1. CO2 (carbon dioxide) (space group #60), at 0.5 gigapascals: r2SCAN meta-GGA (remark: doubtful) m_h* (harmonic average over directions) 3.230 m₀
2. FeMnPtAu5 (space group #25): GGA-PBEsol D_calc 16.95 g/cm³, avg. NN distance r_NN 2.742 angstrom, a-axis lattice constant 3.816 angstrom, unit cell dimension b 4.065 angstrom, c lattice constant 8.150 angstrom, mean distance d_avg of the 12 nearest atoms from the Mn site 2.793 angstrom
3. Fe3GaAl2 (space group #123): DFT-LDA mean atomic volume 11 Å^3/atom
4. Zr2MnSi2 (space group #12): MACE-MPA-0 (machine-learned potential) frequency of the lowest Γ-point optical mode (negative values denote imaginary frequencies) 106.2 1/cm
5. Ag3AuZn2O8 (space group P-1): GGA-PBEsol heat of formation -0.4 eV per atom
6. TaCoNiTi (space group #216): r2SCAN meta-GGA (remark: doubtful: the cells may be in different spin or electronic states, so their differences needn't come from the stated change) bulk modulus B 186 GPa
7. B2PN (space group #38): HSE06 hybrid DFT optical absorption threshold at 10 per micron 2.422 eV, optical reflectivity at a wavelength of 589 nm 26.31 %, optical constant n at 589 nm 3.092, imaginary refractive index (589 nm) 0.197, optical constant n at 193 nm 1.876, imaginary refractive index (193 nm) 0.698
8. PdSiSe3 (space group #12), +1% uniaxial deformation along [100]: r²SCAN+rVV10 distance from Si to its farthest first-shell neighbor 2.305 angstrom
9. Fe5Co2Ni5 (space group C2/m): PBEsol+DMFT maximum dynamically screened moment of a d shell in the paramagnetic state 2.050 μB, maximum equal-time d-shell moment 2.486 μB
10. TiPd3Au2 (space group Cmmm): r2SCAN meta-GGA density of states within about 0.2 eV of the Fermi energy 0.446 states/eV per atom
11. Sc3HfCo4 (space group #47), (001) biaxial strain, ε_∥ = +1.5%, ε_⊥ = 0: PBEsol+DMFT theoretical E_g 0.0 eV
12. Ba6MgAg (space group #139): HSE06 hybrid DFT theoretical E_g 0.0 eV
13. Ge2SnTe4 (space group #12), (001) biaxial strain, ε_∥ = -2.4%, ε_⊥ = 0: r2SCAN meta-GGA avg. NN distance r_NN 2.875 angstrom, shortest center-to-vertex distance in the Te coordination polyhedron 2.799 angstrom, distance from Te to its farthest first-shell neighbor 3.059 angstrom
14. Ti3Ru4Sb (space group #166): SevenNet-0 (machine-learned potential) heat of formation -0.7 eV per atom
15. CsH3Zn2S2O10 (space group C2/m): HSE06 hybrid DFT theoretical E_g 6.0 eV
16. CaSn2Se3 (space group #164): B3LYP theoretical E_g 1.4 eV
17. TaPt2SSe5 (space group #156): HSE06 hybrid DFT density of states within about 0.2 eV of the Fermi energy 0.215 states/eV per atom
18. Mn4GeC2As (space group #187): GGA-PBEsol theoretical E_g 0.0 eV
19. ordered Cd0.25Zn0.75S (space group #115): GGA-PBEsol theoretical E_g 1.7 eV; vs observed: Cd0.25Zn0.75S (alloy, P63mc): band gap = 3.2 eV (film, optical absorption)
20. BeZn2Se2Te (space group P3m1): MACE-MPA-0 (machine-learned potential) bulk modulus B 60 GPa
21. Na2CdGeS4 (space group #31): GGA-PBEsol electron effective mass m* 0.26 m₀
22. LuSF (space group #166), applied [0001]–[11-20] shear of +3.38%: GGA-PBEsol theoretical minimum direct energy gap 2.979 eV
23. TlYbO2 (space group #166): mBJ electron effective mass m* 0.53 m₀
24. AsCl5 (arsenic pentachloride) (space group #14), keeping the SbCl5 lattice: rVV10 theoretical minimum direct energy gap 0.776 eV